formula; space group; system; theory; remark; result; measured
In₂CS; R3m, No. 160; germanium substituting for indium (4-fold site), 1 in 14; DFT (PBE); -; "lattice constant a 3.843 Å; lattice constant c 19.96 Å; mean distance from the doped site to its nearest neighbour 1.947 Å; change in volume per atom -0.606 %"; -
1T-TiSe₂; -; nanosheet, 2 layers; LDA (VWN); -; density of states within about 0.2 eV of the Fermi level 0.298 states/eV per atom; -
Mo₂WTe₆; -; nanosheet; RPBE; -; ionization potential 4.71 eV; -
InAs; -; (110) film, about 13 Å thick, with N for the outermost As; DFT (PBE); -; work function 4.46 eV; -
chalcopyrite AgGaS₂; -; (1 1 0) facet, 4.1 Å film; PBE+D3(BJ); doubtful: it includes the strain energy of another functional's geometry; surface energy 0.50 J/m²; -
Ga6Te2SeS3; -; sheet; r2SCAN meta-GGA; doubtful: the cell and its end members may not have kept one structure; energy of mixing from Ga2SeS and Ga2TeS as such sheets -3.232 meV/atom; -
Ag₂ZnSiO₄; Pc, No. 7; gallium substituting for silicon, 1 in 4; optB88-vdW; doubtful: it includes the strain energy of another functional's geometry; substitution energy 5.00 eV; -
rock-salt RbBr; Fm-3m; (001) surface, 10.2 Å film; DFT (PBEsol); -; electron affinity 1.57 eV; -
Bi₂Sb₂Se₃TeS₂; Cm, No. 8; -; PBE+D3(BJ); -; energy of mixing from Bi2Sb2Se3Te3 and Bi2Sb2Se3S3 in the Cm structure 34.27 meV/atom; -
ordered MgS₀.₅Se₀.₅; P4/mmm, No. 123; (1 1 0) facet, 13.3 Å film; r2SCAN+rVV10; -; ionization potential 5.69 eV; -
H₂Cd₂O₂BrCl; P3m1, No. 156; selenium substituting for bromine, 1 in 4; DFT (PBE); doubtful; "net spin moment of the cell 0.370 μB; largest spin moment on one atom 0.222 μB"; -
HfSiO4; P63mc; -; r2SCAN meta-GGA; -; volume 22.9 Å³ per atom; HfSiO4 (I41/amd): volume = 10.73 Å³/atom (diffraction)
MoRe₂Se₄; P1, No. 1; -; DFT-LDA; -; "computed widest gap near the Fermi level 1.056 eV; computed gap between filled and empty levels 1.056 eV"; -
MoS₂; -; neutral sulfur on the molybdenum site in a sheet, under +1.5% of biaxial strain in its plane, 36-atom cell; PW91; -; ionization potential 5.58 eV; -
Sn₂GeSe₆; C2/m, No. 12; nanosheet, 1 layer; PBE+D3(BJ); -; "mean distance to the nearest neighbour 2.645 Å; height between the outermost atoms 3.252 Å; lattice constant a 3.752 Å; lattice constant b 19.50 Å"; -
fcc Ni; -; (0 0 1) facet, 7.0 Å film; PET-OMat-S (machine-learned potential); -; surface energy 2.45 J/m²; Ni (Fm-3m): mean surface energy = 2.28 J/m² (solid-vapor surface)
Rh3Al; P63/mmc; (0001) surface, 4.3 Å film; DFT (PBEsol); -; computed band gap 0.00 eV; -
InGa₃Se₂S₂; P3m1, No. 156; tellurium substituting for sulfur (next to 3 Ga), 1 in 8; HSE06@PBE; -; "computed widest gap near the Fermi level 1.623 eV; computed gap between filled and empty levels 1.623 eV"; -
CoNi₄Al₅; P4/mmm, No. 123; -; SevenNet-0 (machine-learned potential); -; bulk modulus 172 GPa; -
Ge4STe2Se; Pm; -; DFT-LDA; -; hole mass (harmonic mean over directions) 0.526 m_e; -
MgCd3S3Se; R3m; neutral Se-on-S antisite (next to 1 Cd and 3 Mg), 32-atom cell; DFT (PBE); -; "mean outward shift of the defect site's first shell of neighbours 0.083 Å; largest shift of a host atom 0.095 Å"; -
ferroelectric LiTaO₃; -; -; PET-MAD-S 1.6 (machine-learned potential); -; volume 10.5 Å³ per atom; volume = 10.57 Å³/atom (293 K, diffraction)
ThN; -; (001) film, about 13 Å thick; DFT (PBEsol); -; density of states within about 0.2 eV of the Fermi level 0.411 states/eV per atom; -
BaSrCu₄O₄; I4̄m2, No. 119; -; PBEsol+U; -; "hole mass (harmonic mean over directions) 3.485 m_e; highest zone-centre vibration of the computed cell 591.7 cm⁻¹; energy of mixing from SrCu2O2 and BaCu2O2 in the I41/amd structure 8.824 meV/atom"; -
Ba₂TiO₄; I4/mmm, No. 139; (0 0 1) facet, 20.2 Å film; rigid-ion Morse (force field); -; surface energy 0.63 J/m²; -
Sn2SiGeO8; Immm; -; rVV10; -; formation energy -1.91 eV per atom; -
moncheite (PtTe₂); -; bromine substituting for tellurium, 1 in 18; r2SCAN meta-GGA; -; density of states within about 0.4 eV of the Fermi level 0.386 states/eV per atom; -
BiSbSe₂Te; -; nanosheet; HSE06@PBE; -; "computed widest gap near the Fermi level 1.352 eV; computed gap between filled and empty levels 1.352 eV"; -
ZrSnS4; P3m1; As substituting for S (site 4 of 4), 1 in 16; PBE+D3(BJ); -; "lattice constant a 3.647 Å; lattice constant c 11.71 Å; mean distance from the doped site to its 3 nearest neighbours 2.736 Å; change in volume per atom 0.491 %"; -
wurtzite AlP; P6₃mc, No. 186; (112̄0) facet, 17.4 Å film; DFT (PBEsol); -; computed band gap 1.73 eV; bulk AlP (phase not stated): band gap = 2.45 eV (approximate)
ScAlN2; P4/mmm; neutral N vacancy (next to 2 Al and 4 Sc), 32-atom cell, from the pure elements; DFT (PBEsol); -; formation energy 3.69 eV; -
ordered Sn₀.₅Si₀.₅O₂; Cmmm, No. 65; neutral silicon on the tin site, 24-atom cell, from the pure elements; PBE+D3; doubtful: it includes the strain energy of another functional's geometry; formation energy -3.36 eV; -